First-principles data

According to HSE06, VB₄O₇ [Cmcm, #63] has a computed minimum direct band gap of 3.76 eV.

At the HSE06 level, MnScInSe3 [Cmcm] shows a computed minimum direct band gap of 1.87 eV.

At the HSE06 level, Sr₄OBr₆ [P6₃mc, #186] shows a computed minimum direct band gap of 5.74 eV and a computed band-gap energy (incl. SOC) of 5.69 eV.

At the GW (G0W0@r2SCAN) level, orthorhombic germanium selenide shows a computed minimum direct band gap of 1.53 eV, a quasiparticle weight at the valence band maximum of 0.77, a CBM quasiparticle weight Z of 0.78, a computed band-gap energy (incl. SOC) of 1.51 eV and a computed Eg^dir (with SOC) of 1.51 eV. Measurements on it find a smallest direct gap of 1.21 eV (orthorhombic layered, 300 K, photoreflectance) and a band gap of 1.1 eV (orthorhombic distorted rocksalt).

According to HSE06, C₆H₁₆N₂S₄W [P1̄, #2] has a computed minimum direct band gap of 3.16 eV, a computed band-gap energy (incl. SOC) of 3.16 eV and a computed Eg^dir (with SOC) of 3.16 eV.

According to HSE06, Prussian blue analogue CdPd(CN)₆ has a computed minimum direct band gap of 5.97 eV and a computed band-gap energy (incl. SOC) of 5.79 eV.

At the HSE06 level, AsSe2 [P21] shows a computed minimum direct band gap of 1.43 eV and a computed band-gap energy (incl. SOC) of 1.35 eV.

At the HSE06 level, Eu₂TiO₅ [Pnma, #62] shows a computed minimum direct band gap of 3.42 eV.